DFT results

Crystal & Symmetry & System & measured & Functional & Remark & Result \\
\hline
Al2MgS4 & R-3m & - & Al2MgS4 (Pnma): band gap = 4.14 eV (single crystal, 300 K, optical energy gap) & HSE06+D3(BJ) & - & calculated E_gap 3.01 eV \\
Pt2MnHf & I4/mmm & - & - & DFT (PBEsol) & - & speed of sound (longitudinal, polycrystalline) 4.380 km s⁻¹; shear sound speed (polycrystalline) 2.307 km s⁻¹; θD from the mean sound velocity 307.6 K \\
Pb2FeNaO6 & R3 & - & - & MACE-MPA-0 (machine-learned potential) & - & elastic constant C44 43.89 GPa; Voigt-Reuss-Hill Poisson ratio ν_VRH 0.289; speed of sound (longitudinal, polycrystalline) 4.613 km s⁻¹; shear sound speed (polycrystalline) 2.515 km s⁻¹; θD from the mean sound velocity 351.1 K \\
ZrFeRhGa & F-43m & +1.5% biaxial strain in the (001) plane & - & BLYP & - & density of states within about 0.2 eV of the Fermi energy 0.237 states/eV per atom; average band velocity magnitude at EF 2.471 10⁵ m/s; total energy per atom referenced to zero strain 5.306 meV per atom; mean biaxial stress (tension positive) 3.790 GPa \\
In3AuBa2 & Cm & - & - & DFT (PBEsol) & - & wavenumber of the lowest-lying optical phonon at the Brillouin zone centre (negative if imaginary) 43.00 cm-1 \\
Cd3HgTe4 & R3m & at 0.5 GPa & - & Stillinger-Weber (force field) & without LO-TO splitting & highest phonon wavenumber at q = 0 (without LO–TO splitting) 204 cm-1 \\
AgCuTi4 & Cmmm & - & - & EAM (force field) & doubtful: it relaxed to a cell whose proportions differ from the given one's by over 8% & wavenumber of the lowest-lying optical phonon at the Brillouin zone centre (negative if imaginary) 126.7 cm-1 \\
ordered Mg0.25Zn0.75Se & P-4m2 & at the lattice parameters of MgZn3S4 & - & hybrid DFT (HSE06) & - & calculated Eg (direct) 3.342 eV \\
HfZr3CN3 & I4mm & - & - & DFT (r2SCAN) & - & formation energy per atom -1.76 eV atom⁻¹ \\
ThO2 & Fm-3m & at 9 GPa & ThO2 (Fm-3m) at ambient pressure: band gap = 5.5 eV (approximate) & DD-RSH-CAM & - & calculated E_gap 7.25 eV \\
Mg3Hf4Zr2 & P-1 & - & - & hybrid DFT (HSE06) & - & density of states within about 0.4 eV of the Fermi energy 0.456 states/eV per atom; max. Γ phonon freq. (computed cell) 245.9 cm-1; ΔE_mix vs. R-3m MgZr2 and R-3m MgHf2 0.334 meV per atom \\
Mo4NbTi & F-43m & - & - & DFT (PBEsol) & - & wavenumber of the lowest-lying optical phonon at the Brillouin zone centre (negative if imaginary) 149.2 cm-1 \\